Sr2InSbO6 in P2_1/c / PBEsol / theoretical largest Eg near the Fermi energy: 2.009 eV / theoretical HOMO-LUMO gap: 2.009 eV [experiment: optical gap 4.0 eV (roughly, leaving aside a weak absorption at lower energies, at room temperature, by diffuse reflectance, on a powder)]
ThTa2O7 in P-1, neutral missing Th atom, 40-atom supercell / r2SCAN / theoretical largest Eg near the Fermi energy: 2.305 eV / theoretical HOMO-LUMO gap: 0.540 eV
Ga3AlP3Sb in Amm2, Ti substituting for Al, 1 in 4 / HISS (remark: doubtful) / theoretical largest Eg near the Fermi energy: 1.326 eV
Tl5Te2Br in I4/mcm / GW (G₀W₀@r2SCAN) / theoretical largest Eg near the Fermi energy: 0.500 eV / theoretical HOMO-LUMO gap: 0.500 eV
chalcopyrite AgInS2, Ge-for-In substitution, 1 out of 8 / r2SCAN / theoretical largest Eg near the Fermi energy: 0.571 eV / theoretical HOMO-LUMO gap: 0.000 eV [experiment: undoped AgInS2 (chalcopyrite, I-42d): band gap 1.9 eV (direct, at unspecified low temperature, electroreflectance)]
Ba5Sb4 in P2_1/c, Pb-for-Sb substitution (7-fold site), 1 out of 16 / DSH / theoretical largest Eg near the Fermi energy: 0.760 eV / theoretical HOMO-LUMO gap: 0.760 eV / total magnetization of the cell: 1 μ_B
ordered ZnS0.75Te0.25 in Cm, neutral missing Te atom (site 1 of 2), 32-atom supercell / B3PW91 / theoretical largest Eg near the Fermi energy: 2.284 eV / theoretical HOMO-LUMO gap: 2.284 eV
KAg2VO4 in I-42m, neutral missing vanadium atom, 32-atom supercell / DD-RSH-CAM (remark: doubtful) / theoretical largest Eg near the Fermi energy: 0.906 eV
Zr3WN6 in Cmc2_1, neutral missing W atom, 40-atom supercell / r2SCAN / theoretical largest Eg near the Fermi energy: 1.204 eV / theoretical HOMO-LUMO gap: 1.204 eV
Cd3PCl3 in Pm, Zn-for-Cd substitution (site 2 of 3), 1 out of 12 / HSE06 / theoretical largest Eg near the Fermi energy: 2.045 eV / theoretical HOMO-LUMO gap: 2.045 eV [experiment: undoped Cd3PCl3 (phase not stated): optical gap 2.7 eV (UV-visible absorption)]
GeBi2Sb2Te7 in P-3m1 / HSE06 / theoretical largest Eg near the Fermi energy: 0.745 eV / theoretical HOMO-LUMO gap: 0.745 eV
Ga5AlP6 in P-4m2 / HSE06 / theoretical largest Eg near the Fermi energy: 2.248 eV / theoretical HOMO-LUMO gap: 2.248 eV
BaB2GeO6 in R-3 / RS-DDH / theoretical largest Eg near the Fermi energy: 7.603 eV / theoretical HOMO-LUMO gap: 7.603 eV
Rb2H2SeO2Cl4 in Cmc2_1, N-for-O substitution (3-fold site), 1 out of 8 / r2SCAN+D3(BJ)-ATM (remark: doubtful: the cell's symmetry or starting geometry may have kept it from a lower structure) / theoretical largest Eg near the Fermi energy: 2.882 eV / theoretical HOMO-LUMO gap: 0.156 eV
GaB4P5 in Imm2, neutral missing B atom (site 2 of 2), 30-atom supercell / HSE06 / theoretical largest Eg near the Fermi energy: 0.560 eV / theoretical HOMO-LUMO gap: 0.000 eV
Al4PAs2Sb in Amm2 / PBEsol+D3 / theoretical largest Eg near the Fermi energy: 0.648 eV / theoretical HOMO-LUMO gap: 0.648 eV
Zn6S5Se in Cm / r2SCAN+rVV10 / theoretical largest Eg near the Fermi energy: 2.171 eV / theoretical HOMO-LUMO gap: 2.171 eV
GeSi13 in Cm / PBEsol / theoretical largest Eg near the Fermi energy: 0.454 eV / theoretical HOMO-LUMO gap: 0.454 eV
CsAcTe2 in R-3m, Sb substituting for Te, 12.5% Sb / HSE06 (remark: doubtful: the cells may be in different spin or electronic states, so their differences needn't come from the stated change) / theoretical largest Eg near the Fermi energy: 1.582 eV / theoretical HOMO-LUMO gap: 0.000 eV
NaLaTiO4 in P4/nmm, S substituting for O (5-fold site), 6.25% S / HSE06 / theoretical largest Eg near the Fermi energy: 3.638 eV / theoretical HOMO-LUMO gap: 3.638 eV
CrAlF6 in P-31c, In-for-Al substitution, 1 out of 6 / B3LYP / theoretical largest Eg near the Fermi energy: 5.589 eV / theoretical HOMO-LUMO gap: 5.589 eV / total magnetization of the cell: 18 μ_B / maximum local spin moment: 2.546 μ_B
ZrTiI4, neutral Ti-on-Zr antisite in a sheet, 36-atom cell / HSE06 (remark: doubtful: the cells may be in different spin or electronic states, so their differences needn't come from the stated change) / theoretical largest Eg near the Fermi energy: 0.547 eV
K2NiF4-type Ca2SiO4, Bi-for-Ca substitution, 1 out of 18 / HSE06 / theoretical largest Eg near the Fermi energy: 4.102 eV / theoretical HOMO-LUMO gap: 0.579 eV / total magnetization of the cell: 1 μ_B / maximum local spin moment: 0.396 μ_B
K2MgCl2I2 in I4/mmm, Te substituting for Cl, 1 in 10 / optB86b-vdW / theoretical largest Eg near the Fermi energy: 2.270 eV / theoretical HOMO-LUMO gap: 0.469 eV
InNbO4 in P2/c, P substituting for In, 1 in 4 / mTASK / theoretical largest Eg near the Fermi energy: 2.243 eV / theoretical HOMO-LUMO gap: 2.243 eV
Sr2Sb2O7 weberite, F-for-O substitution (site 2 of 3), 1 out of 28 / r2SCAN+rVV10 / theoretical largest Eg near the Fermi energy: 1.953 eV / theoretical HOMO-LUMO gap: 0.000 eV [experiment: undoped Sr2Sb2O7 (Imma): band gap 3.86 eV]
ZrS3 in P21/m, Ti substituting for Zr, 1 in 8 / HSE06+D3(BJ) / theoretical largest Eg near the Fermi energy: 1.891 eV / theoretical HOMO-LUMO gap: 1.891 eV [experiment: undoped ZrS3 (monoclinic, P21/m): optical gap 2.17 eV (single crystal, optical transmission)]
CsCuS in Cmcm / HSE06 / theoretical largest Eg near the Fermi energy: 2.782 eV / theoretical HOMO-LUMO gap: 2.782 eV
scheelite LiYF4, La-for-Y substitution, 1 out of 4 / r2SCAN0 / theoretical largest Eg near the Fermi energy: 11.31 eV / theoretical HOMO-LUMO gap: 11.31 eV [experiment: undoped LiYF4 (scheelite, I41/a): band gap 10.3 eV (single crystal)]
Rb3OI in Pm-3m, Te-for-I substitution, 1 out of 7 / PBEsol / theoretical largest Eg near the Fermi energy: 0.917 eV / theoretical HOMO-LUMO gap: 0.000 eV
Pt3SeS5, Sb substituting for Pt (next to 6 S) in a sheet, 1 in 9 / HSE06 / theoretical largest Eg near the Fermi energy: 1.833 eV / theoretical HOMO-LUMO gap: 0.590 eV / total magnetization of the cell: 1 μ_B / maximum local spin moment: 0.117 μ_B
ordered SrS0.25Se0.75 in P2/c, Sb-for-Se substitution (site 3 of 3), 1 out of 12 / HSE06 / theoretical largest Eg near the Fermi energy: 1.259 eV / theoretical HOMO-LUMO gap: 0.707 eV / total magnetization of the cell: 1 μ_B / maximum local spin moment: 0.534 μ_B